formula	space group	system	functional	result	experiment
tetragonal Ta₂Ge	I4/mcm, no. 140	-	PBE	theoretical energy gap 0.00 eV	Ta2Ge (phase not stated): band gap = 0 eV (a metal, no gap)
rhombohedral VMg₃CaO₅	R3m, no. 160	-	r²SCAN	formation energy per atom -2.83 eV/atom	-
bromargyrite (AgBr)	-	-	HSE06	formation energy per atom -0.49 eV/atom	formation enthalpy = -100.7 kJ/mol, or -0.5218 eV/atom (298 K)
monoclinic AgHoSe₂	P2₁/c, no. 14	-	r²SCAN	formation energy per atom -1.34 eV/atom	-
CoNiBe6	P4/mmm	-	r²SCAN	modulus of elasticity in shear 95 GPa; elastic modulus 236 GPa	-
CsMn2F6	Imma	element: Mn	r²SCAN+U+V (U and V by linear response)	largest magnetic moment on any atom calculated with r2SCAN+U+V 4.19 Bohr magnetons	-
monoclinic RhNiCa₂O₆	P2₁/c, no. 14	-	r²SCAN	formation energy per atom -1.87 eV/atom	-
trigonal Hg₂BF₄	P3̄m1, no. 164	-	HSE06	theoretical min. direct gap 0.42 eV	-
trigonal BiLiS₂	P3m1, no. 156	-	PBE	magnetic moment per atom 0.00 μB per atom	-
tetragonal Mn₂RbPTe	I4mm, no. 107	-	r²SCAN	largest atom-resolved magnetic moment 3.95 Bohr magnetons; saturation magnetisation μ_0M_s 0.00 T; energy change from FM to the most stable non-FM ordering -395 meV per magnetic atom	-
Sr4PbO5	P21/m	-	r²SCAN+rVV10	magnetic moment per atom 0.00 μB per atom	-
La2O2Br	I4/mmm	-	r²SCAN+D3	D_calc 5.98 g/cc; decomposition energy (negative if stable) 63 meV/atom	-
monoclinic YNa₃Br₆	C2/m, no. 12	-	PBE	volume 32.8 Å^3/atom	-
NaBeBP2	I-4m2	-	r²SCAN	volume 15.0 Å^3/atom	-
hexagonal GaLuO₃	P6₃/mmc, no. 194	gap: HSE06, wavelength: 589, thickness: 500	r²SCAN with independent particles and HSE06's gap, at long wavelengths	independent-particle refractive index in the long-wavelength limit 1.93; IPA birefringence Δn(0) in the static limit 0.026	-
tetragonal BaLi₂GeS₄	I4̄2m, no. 121	-	HSEsol	theoretical energy gap 3.11 eV	band gap = 3.66 eV (powder)
stannite-type CdCu₂SiTe₄	-	-	r²SCAN	formation energy per atom -0.23 eV/atom	-
triclinic Be₃H₄F₂	P1, no. 1	-	r²SCAN	volume 10.1 Å^3/atom	-
rhombohedral AuAg₃S₂	R3̄m, no. 166	-	HSE06	theoretical energy gap 1.90 eV	-
orthorhombic VOF	Pmn2₁, no. 31	-	r²SCAN+rVV10	largest atom-resolved magnetic moment 1.52 Bohr magnetons; saturation magnetisation μ_0M_s 0.72 T; magnitude of the spin polarisation P at the Fermi energy 100 %; energy change from FM to the most stable non-FM ordering 4 meV per magnetic atom	-
tetragonal CuS₂	P4₂/mnm, no. 136	-	r²SCAN	volume 22.4 Å^3/atom	CuS2 (P21): volume = 15.50 Å³/atom (293 K, diffraction)
U2TaC3	P63/mmc	-	r²SCAN	volume 13.5 Å^3/atom	-
rhombohedral MnBeO₃	R3̄c, no. 167	-	r²SCAN+U	incompressibility 239 GPa	-
LiAlSi	Pnma	-	LAK	D_calc 2.00 g/cc; decomposition energy (negative if stable) 67 meV/atom; DOS(E_F) 0.04 per eV per atom	-